Calculations on CoAg<sub>3</sub> (Pmmm) with GGA-PBE yield an electronic density of states near the Fermi level (within about 0.2 eV) of 0.963 states/eV per atom, a spin polarization near the Fermi level of -69.88 % and a highest spin magnetic moment among all atomic sites of 1.691 μB.
With PBE+U, we obtain for Mn<sub>2</sub>SeO<sub>4</sub>F<sub>2</sub> (C2/c) a V/N of 11.9 A^3/atom.
With PBE+U, we obtain for CsPtFeF<sub>5</sub> (Imma) a highest spin magnetic moment among all atomic sites of 3.780 μB.
Calculations on RhCoPt<sub>2</sub> (C2/m) (+2% uniaxial deformation along [001]) with LDA yield a computed band gap E<sub>g</sub> of 0.00 eV.
Calculations on ScHf<sub>3</sub>Al<sub>12</sub> (P4mm) (-1% uniaxial deformation along [001]) with GGA-PBE yield a lattice parameter a of 4.018 Å, a lattice parameter c of 17.01 Å, a density ρ of 5.468 g/cm³, a ⟨d<sub>NN</sub>⟩ of 2.841 Å, a shortest Sc–neighbor distance in the first coordination shell of 2.842 Å and a maximum first-shell bond length around scandium of 3.000 Å.
Calculations on Ni2MgSn (Fm-3m) with SevenNet-l3i5 (machine-learned potential) yield a V/N of 14.6 A^3/atom. Measurements on it find a volume of 14.17 Å³/atom (diffraction).
With r2SCAN+rVV10, we obtain for Cd<sub>2</sub>BeSeTe<sub>2</sub> (P3m1) a reciprocal of the direction-averaged inverse hole effective mass of 0.277 mₑ.
Calculations on calcite-type chromium borate (ferromagnetic (0001) planes stacked antiferromagnetically) with PBE+U yield a computed band gap E<sub>g</sub> of 3.10 eV.
With GGA-PBEsol, we obtain for Ti6GaSb (P-6m2) (at 10 GPa) an electronic density of states near the Fermi level (within about 0.2 eV) of 0.961 states/eV per atom.
With GGA-PBE, we obtain for Pb6SiO8 (P63mc) (remark: doubtful: it includes the strain energy of another functional's geometry) a formation energy per atom of -1.43 eV atom⁻¹.
Calculations on KMgAs (P4/nmm) with PW91 yield a Hill shear modulus of 18.43 GPa, an aggregate Young's modulus Y (VRH) of 45.00 GPa, an elastic stiffness coefficient c<sub>11</sub> of 66.21 GPa, an elastic stiffness coefficient c<sub>12</sub> of 9.70 GPa and an elastic stiffness coefficient c<sub>13</sub> of 14.56 GPa.
Calculations on TaMoN<sub>2</sub> (P-3m1) with PET-OMat-S (machine-learned potential) yield a Hill shear modulus of 204.5 GPa, an aggregate Young's modulus Y (VRH) of 511.2 GPa, an elastic stiffness coefficient c<sub>11</sub> of 521.5 GPa, an elastic stiffness coefficient c<sub>12</sub> of 213.0 GPa, an elastic stiffness coefficient c<sub>13</sub> of 227.5 GPa and an elastic stiffness coefficient c<sub>33</sub> of 720.7 GPa.
Calculations on spinel cadmium thioaluminate with WC yield a V/N of 19.2 A^3/atom. Experiment gives CdAl2S4 (I-4) a volume of 22.82 Å³/atom (diffraction).
With PET-OMAD-S+D3(BJ) (machine-learned potential), we obtain for alpha-quartz SiO2 (P3221) a V/N of 12.3 A^3/atom. Measurements on SiO2 (P3221) find a volume of 12.56 Å³/atom (diffraction).
With CHGNet 0.3.0 (machine-learned potential), we obtain for CoNiSi4 (R-3m) (+2% biaxial strain in the (10-10) plane, other dimensions held) a total energy per atom referenced to zero strain of 7.951 meV/atom and an average in-plane normal stress (+ tensile, − compressive) of 5.232 GPa.
With GGA-PBEsol, we obtain for CaZrC4 (P2/m) (P-1 order with 67% unlike pairs) a formation energy per atom of 0.07 eV atom⁻¹.
With optB86b-vdW, we obtain for Sc3Ga3WO12 (R3) (remark: doubtful) a m<sub>e</sub>* of 3.14 mₑ.
With PW91, we obtain for InWO<sub>3</sub> (Pm-3m) (initialized in Pm-3m symmetry) (remark: doubtful: it includes the strain energy of another functional's geometry) a formation energy per atom of -1.59 eV atom⁻¹.
With GGA-PBE, we obtain for Pb<sub>2</sub>SbTaO<sub>6</sub> (P4/mmm) (external pressure of 8 GPa) a lattice parameter a of 4.101 Å, a lattice parameter c of 8.276 Å, a density ρ of 9.702 g/cm³, a ⟨d<sub>NN</sub>⟩ of 2.189 Å and an avg. NN distance at the Sb site (6 neighbors) of 2.093 Å.
With GGA-PBE, we obtain for In<sub>6</sub>SbAs<sub>2</sub>P<sub>3</sub> (P31m) ((0001) in-plane biaxial strain of +2%) a lowest optical phonon frequency at Γ (imaginary shown as negative) of 43.39 cm-1.
Calculations on PbSrTi2O6 (Fm-3m) (-2% uniaxial strain along [001]) with r²SCAN yield a density ρ of 6.733 g/cm³, a ⟨d<sub>NN</sub>⟩ of 2.111 Å, a shortest Sr–neighbor distance in the first coordination shell of 2.757 Å, a maximum first-shell bond length around strontium of 2.792 Å and an average transverse strain of 0.544 %.
With GGA-PBEsol, we obtain for LiNbO3-type lithium tantalate ((0001) in-plane biaxial strain of +0.75%) (remark: without LO-TO splitting) a highest-frequency Γ mode without LO–TO splitting of 903 cm-1.
With GGA-PBEsol, we obtain for NiIr (R-3m) (with the lattice vectors of NiCu) a net spin moment of 0.00 μB per atom.
Calculations on Sr2TiNbO6 (P4/mmm) (+0.8% uniaxial strain along [001]) with MACE-MPA-0 (machine-learned potential) yield a total energy per atom referenced to zero strain of 0.678 meV/atom and a σ<sub>uniaxial</sub> (tensile > 0) of 2.066 GPa.